{"compound": "4H-SiC", "space_group": "P63mc", "system": "started as P63mc (form 1)", "method": "PBE+D3(BJ)", "cell volume per atom [Å³ per atom]": 10.3, "experiment": "SiC (R3m): volume = 10.33 Å³/atom (diffraction)"}
{"compound": "ordered Na₀.₅Li₀.₅NbO₃", "space_group": "R3, No. 146", "method": "PBEsol", "remark": "doubtful", "effective mass of electrons [mₑ]": 1.43}
{"compound": "MgCo₆Sn₆", "space_group": "P6/mmm, No. 191", "method": "LDA", "mean density of states in a window of roughly ±0.4 eV centred on EF [states/eV per atom]": 0.959}
{"compound": "NiZrF6", "space_group": "Fm-3m", "method": "PW91", "magnetization M [μB per atom]": 0.25}